Calculated properties

| Formula | Space group | Case | Functional | Remark | Mean atomic volume [Å³/atom] | observed |
|---|---|---|---|---|---|---|
| Ba2NF | R-3m | - | PBEsol | - | 22.5 | - |
| VRuCoSi3 | R3m | under biaxial strain of -2% in the (0001) plane | N12 | - | 13.5 | - |
| TaZrCN | P63mc | - | LDA | - | 11.5 | - |
| Mg3NF3 | Pm-3m | - | r2SCAN | - | 10.5 | volume 10.71 Å³/atom (diffraction) |
| Ti2Ag | I4/mmm | ε_[100] = -1%, uniaxial | rSCAN | - | 17.0 | - |
| Sc3HfZr2P6 | C2/m | - | PBEsol | - | 17.8 | - |
| ScNi5Al4 | P4/mmm | - | vdW-DF3-opt2 | - | 12.5 | - |
| MgLa2 | Cmcm | - | HSE06 | - | 34.4 | - |
| CaTlO6Br | P312 | - | PBEsol | - | 13.4 | - |
| PtIrAl2 | I-4m2 | - | r2SCAN | - | 14.2 | - |
| CsSnFBr2 | P21/m | at a pressure of 1.5 GPa | MACE-MPA-0 (machine-learned potential) | - | 30.5 | - |
| Ba2IrNiO6 | Fm-3m | - | LDA | doubtful | 12.2 | - |
| BaMg2AgSi | I4mm | - | LDA | - | 23.6 | - |
| NaLiAgP | F-43m | - | PBEsol+D3(BJ) | - | 15.0 | - |
| hexagonal LiO | - | ε_[11-20] = -1%, uniaxial | r2SCAN | - | 7.9 | unstrained LiO (P63/mmc): volume 8.47 Å³/atom (diffraction) |
| Sn3SiCGe3 | Amm2 | - | HSE06 | - | 23.7 | - |
| bcc Li | - | - | PET-OMAD-S (machine-learned potential) | - | 20.2 | volume 21.63 Å³/atom (293 K, diffraction) |
| Pb3Sn3Se2Te4 | C2/m | under biaxial strain of -1.5% in the (010) plane | PBEsol | - | 30.0 | - |
| Zr3Sc3Ru2Rh4 | I4/mmm | - | PBEsol | - | 16.6 | - |
| SrTiF5 | C2/c | - | r2SCAN+rVV10 | - | 16.3 | - |
| Li2HfCl6 | R-3 | - | r2SCAN+rVV10 | - | 22.1 | - |
| MgCdHf2O6 | Amm2 | - | LDA | - | 11.2 | - |
| BaIn2O2 | I41/amd | - | HSE06 | - | 23.8 | - |
| InTe | Immm | - | PBEsol | - | 29.0 | InTe (Fm-3m): volume 29.22 Å³/atom (diffraction) |
| AuNiO2 | R-3m | - | WC | - | 11.3 | - |
| WPd4 | R-3m | - | EAM (force field) | - | 15.5 | - |
| MgNiCuZn | F-43m | at 2.5 GPa | r2SCAN | - | 12.7 | - |
| ReCrB2 | Amm2 | - | r2SCAN+rVV10 | - | 9.1 | - |
| In4N3P | P3m1 | - | r2SCAN | - | 17.8 | - |
| CsRb2NbSe3Te | Cm | ε_[010] = +1%, uniaxial | PET-OMat-S (machine-learned potential) | - | 41.9 | - |
| Pb3HgSTe3 | Pm | - | PET-OMAD-S (machine-learned potential) | - | 36.5 | - |
| Ta2NbMo3 | P4/mmm | - | HSEsol | - | 16.2 | - |